Pd₂AuTe₆ (P3̄1m), (101̄0) surface plane, 12.3 Å thick layer by hybrid DFT (HSE06) (remark: doubtful: it includes the strain energy of another functional's geometry) -> surface energy 0.59 J/m^2
SrCaSi₄ (I4̄m2), (100) surface plane, 10.8 Å thick layer by hybrid DFT (HSE06) -> theoretical energy gap 0.00 eV
CsRbCdHgSb₂ (P3m1), neutral H in an interstitial position, 24-atom host supercell, chemical potentials taken from the elemental phases by hybrid DFT (HSE06) (remark: doubtful: it includes the strain energy of another functional's geometry) -> E_f 1.03 eV
MgZn₂Te₃ (Cmc2₁) by hybrid DFT (HSE06) -> theoretical minimum direct energy gap 2.396 eV
LaPuBr₆ (P3̄) by BEEF-vdW (remark: doubtful: it includes the strain energy of another functional's geometry) -> mixing energy relative to PuBr₃ and LaBr₃ in the P63/m structure 5.417 meV atom⁻¹
Cs₂SnPbBr₆ (P4/m) by MACE-MPA-0 (machine-learned potential) -> atomic volume 41.5 Å³/atom
Pt₆PdSn (P4/mmm) by DFT (r2SCAN) -> a-axis length 3.995 Å, c-axis lattice parameter 7.875 Å
CrRu3 (Pmmn), (001) surface, 4.6 Å film by hybrid DFT (HSE06) -> work function φ 4.86 eV
CdO (cadmium oxide) (P6₃/mmc), (0001) surface plane, 9.5 Å thick layer by MACE-MPA-0 (machine-learned potential) -> surface energy 0.45 J/m^2; vs experimental value: CdO (Fm-3m): mean surface energy = 0.5 J/m² (rough surface enthalpy from heat of dissolution of powder, heat of solution calorimetry)
Ba2LaFe3O9 (P-3m1), neutral O vacancy (site 2 of 2), 45-atom cell by DFT (r2SCAN) -> average outward relaxation of the first-neighbor shell around the defect 0.141 Å, maximum host-atom displacement 0.351 Å
HfSn2S2Se4, neutral S vacancy in a sheet, 27-atom cell, from the pure elements by hybrid DFT (HSE06) -> E_f 1.16 eV
K₂SO₃ (potassium sulfite) (P3̄m1) by DFT (r2SCAN) -> a-axis length 5.941 Å, c-axis lattice parameter 6.964 Å; vs experimental value: a = 5.915, c = 6.968 Å (cell quoted from ICSD 60762)